In experiments on RhLi (P-6m2), the band gap is 0 eV (a metal, no gap). Within LDA, RhLi (space group P-6m2, #187) is found to have a calculated energy gap of 0.00 eV. As measured, InP (F-43m) has a band gap of 1.34 eV (zincblende, 298 K, direct). zinc-blende InP (space group F-43m) was studied in PBE+D4, where its calculated energy gap equals 0.45 eV.